How well do first-principles methods describe OsF6 (Pnma)?

Volume
- calculated, r2SCAN+rVV10: 13.17 Å³/atom
- measured: 14.16 Å³/atom (diffraction)

Density
- calculated, r2SCAN+rVV10: 5.48 g/cm³
- measured: 5.1 g/cm³ (orthorhombic)